DFT results

Crystal; Symmetry; System; experimental value; Functional; Remark; V/N [Å³ per atom]
L12 PdCu3; Pm-3m; -; volume 12.56 Å³/atom (diffraction); DFT-PBEsol; -; 12.2
trigonal SSe₃SnZr; P3m1; -1.2% biaxial strain in the (0001) plane; -; SevenNet-l3i5+D3(BJ) (machine-learned potential); -; 24.4
hexagonal Ag₃AsCa₃P₂; P6̄2m; P-62m order with 67% unlike pairs; -; DFT-r2SCAN; -; 20.4
monoclinic C₄Ge₃Si₅; Pm; +0.8% biaxial strain in the (100) plane; -; PET-OMAD-S (machine-learned potential); -; 13.5
monoclinic HfO₈SiTi₂; C2/m; -; -; DFT-r2SCAN; -; 10.2
monoclinic GeSi; P2₁/m; -; -; Tersoff (force field); -; 21.3
LuAlO3; R3c; -; -; PET-OMAD-S+D3(BJ) (machine-learned potential); -; 9.9
Pb3GeO4; Cm; -; -; rev-vdW-DF2; -; 18.0
Li2SiO3; Cmc21; -0.8% biaxial strain in the (100) plane; unstrained Li2SiO3 (Cmc21): volume 9.84 Å³/atom (diffraction); DFT (LDA); -; 9.3
Fe3Co2Ni7; P-4m2; -1.2% biaxial strain in the (001) plane; -; SevenNet-0 (machine-learned potential); -; 11.0
YAl3N4; P-43m; -; -; rVV10; -; 12.5
trigonal AlAsGaN; P3m1; +1.5% uniaxial strain along [0001]; -; PET-OMat-S (machine-learned potential); -; 16.6
AlBP2; P-6m2; -; -; PBEsol+D3(BJ); doubtful: it relaxed to a cell whose proportions differ from the given one's by over 8%; 17.1
hexagonal Ge₃Sb₄; P6₃/m; -; -; PBE+D3(BJ); -; 32.6
orthorhombic BaO₆SrTiZr; Pmm2; -0.8% uniaxial strain along [001]; -; DFT-PBEsol; -; 13.2
rhombohedral Mg₂O₆SiSn; R3; -; -; SevenNet-0 (machine-learned potential); -; 10.4
TaWTiN3; P-6; -; -; MACE-MPA-0 (machine-learned potential); -; 10.7
monoclinic N₄NbO₄Ta₃; Cm; -; -; PET-OMat-S (machine-learned potential); -; 13.8
rock salt AlAs; -; -; AlAs (F-43m): volume 22.67 Å³/atom (diffraction); DFT-PBE; -; 18.6
monoclinic Al₂W₃; C2/m; -; -; AM05; -; 15.3
tetragonal AlNbO₆Sr₂; P4/mmm; -1% biaxial strain in the (100) plane; -; rSCAN; -; 12.0
paraelectric LiNbO3; R-3c; +1% biaxial strain in the (0001) plane; unstrained LiNbO3 (R-3c): volume 10.29 Å³/atom (diffraction); DFT-PBE; -; 11.0
tetragonal BaFe₂HfO₆; P4/mmm; -; -; DFT-PBEsol; doubtful; 10.6
rhombohedral Cd₅S₃Se₂; R3m; +2% biaxial strain in the (0001) plane; -; Stillinger-Weber (force field); -; 26.7